Li2RhAl (F-43m): theory against experiment

Lattice constant a: calculated: PBEsol 5.935 Å; r2SCAN 5.956 Å | measured: 6.011 Å (diffraction)
Volume: calculated: LAK 13.48 Å³/atom; r2SCAN 13.22 Å³/atom; vdW-DF 14.11 Å³/atom; PBEsol 13.07 Å³/atom; rSCAN 13.33 Å³/atom; PW91 13.53 Å³/atom; LDA 12.75 Å³/atom; SCAN+rVV10 12.92 Å³/atom; PBE 13.48 Å³/atom; rev-vdW-DF2 13.5 Å³/atom; PET-MAD-S 1.6 (machine-learned potential) 13.21 Å³/atom; SCAN 13.07 Å³/atom; vdW-DF-cx 13.57 Å³/atom; MACE-MPA-0 (machine-learned potential) 13.58 Å³/atom | measured: 13.57 Å³/atom (diffraction)